Computed values

stannite Cu2Se4SnZn (biaxially strained by +1.5% in the (100) plane) was studied in HSEsol, where its theoretical direct band gap equals 0.332 eV. As measured, unstrained Cu2Se4SnZn (I-4) has a band gap of 0.98 eV (powder, diffuse reflectance).
Within HSE06@PBE, Cd2HgTe3 (No. 119) (biaxially strained by -2.4% in the (001) plane) (remark: doubtful: the k-mesh, or the interpolation on it, may be too coarse) is found to have a theoretical direct band gap of 0.913 eV.
Within DFT-PBEsol, ferroelectric LiO3Ta is found to have a theoretical direct band gap of 3.727 eV. As measured, it has a smallest direct gap of 4.9 eV (298 K).
2H-Si0.5Ge0.5 was studied in GFN1-xTB (tight binding), where its theoretical direct band gap equals 1.050 eV.
HfO2 (Pca21) (+2% uniaxial strain along [100], other dimensions held) was studied in HSE06@PBE, where its theoretical direct band gap equals 6.523 eV. As measured, unstrained HfO2 (phase not stated) has a smallest direct gap of 5.9 eV.
Within HSEsol, ordered Ga0.8Al0.2As (No. 119) (lattice parameters set to Ga4AlP5 values) is found to have a theoretical direct band gap of 1.839 eV. Experimentally, Ga0.8Al0.2As (alloy, F-43m) has a band gap of 1.7 eV (film, host layers of quantum well solar cell).
double perovskite Cl6Cs2NaY (0.5 GPa) was studied in HSE06@PBE, where its theoretical direct band gap equals 6.683 eV.
BaBrClO6 (No. 9) (biaxially strained by +0.8% in the (010) plane) was studied in PBE+D3, where its theoretical direct band gap equals 3.989 eV.
Within DFT-PBE, wurtzite SZn (No. 186) (biaxially strained by -2.4% in the (0001) plane) is found to have a theoretical direct band gap of 2.087 eV. As measured, unstrained SZn (2H, P63mc) has a band gap of 3.91 eV (2 K, gap at Gamma).
Within GW (G0W0@PBE), rock-salt NaBr (Fm-3m) is found to have a theoretical direct band gap of 6.583 eV. Experimentally, it has a band gap of 7.7 eV (single crystal).
Ba3Nb2O9Sr (No. 194) (biaxially strained by -1.5% in the (0001) plane) was studied in DFT-r2SCAN, where its theoretical direct band gap equals 4.005 eV.
B1 CsI (+3% biaxial strain parallel to (001), zero out-of-plane strain) was studied in DFT-PBE, where its theoretical direct band gap equals 3.886 eV. As measured, unstrained CsI (Pm-3m) has a band gap of 6.2 eV.